Calculated properties

| compound | symmetry | case | functional | remark | result | measured |
|---|---|---|---|---|---|---|
| yttrium tantalate | P-4m2 | - | r²SCAN | doubtful: it includes the strain energy of another functional's geometry | formation energy -3.36 eV/atom | YTaO4 (M' monoclinic, P2/c): formation enthalpy -2067 kJ/mol (powder, 298 K, oxide melt solution calorimetry with literature oxide enthalpies) |
| Ni$_{2}$InSb | Pmn2$_{1}$ | uniaxially strained by -1.5% along [001] | GGA-PBEsol | - | lattice constant a 3.859 Å; lattice constant b 6.136 Å; lattice constant c 5.396 Å; density 9.201 g/cm³; mean distance to the nearest neighbour 2.564 Å; shortest distance from Sb to its first shell of neighbours 2.524 Å | - |
| alpha-quartz GeO2 | P3221 | - | HSE06 | - | computed band gap 5.52 eV | band gap 6.6 eV (hexagonal, quartz type) |
| Sn$_{2}$Si$_{4}$C$_{3}$Ge$_{3}$ | P3m1 | uniaxially strained by -0.8% along [1-100] | rev-vdW-DF2 | - | volume 17.4 Å³/atom | - |
| BaAl$_{2}$ | P4/nmm | - | r²SCAN | - | volume 29.5 Å³/atom | - |
| Ba$_{2}$ZrTiO$_{6}$ | P4/mmm | - | HSE03 | - | computed band gap 3.40 eV | Ba2ZrTiO6 (alloy, Pm-3m): band gap 3.3 eV (diffuse reflectance) |
| Nb4SSe7 | P3m1 | - | r2SCAN+rVV10 | - | computed band gap 0.00 eV | - |
| Al4S3Se3 | P2/m | - | HSE06@PBE | - | computed smallest direct gap 1.356 eV | - |
| AuMnSb | I-4m2 | - | WC | - | density of states within about 0.4 eV of the Fermi level 0.278 states/eV per atom; largest spin moment on one atom 4.164 μB | AuMnSb (F-43m): ordered moment 4.2 μB (for Mn) |
| SrAuAs | P6$_{3}$/mmc | -1.5% equibiaxial strain in (10-10) | r²SCAN | - | lowest optical phonon at the zone centre (negative if imaginary) 53.33 cm⁻¹ | - |
| Pb$_{3}$Ti$_{2}$SnO$_{9}$ | Cm | - | WC | doubtful: it includes the strain energy of another functional's geometry | formation energy -2.03 eV/atom | - |
| HfRe$_{2}$ | P6$_{3}$/mmc | +1.5% biaxial strain parallel to (0001), zero out-of-plane strain | SevenNet-l3i5 (machine-learned potential) | without LO-TO splitting | highest zone-center phonon 248 cm-1 | - |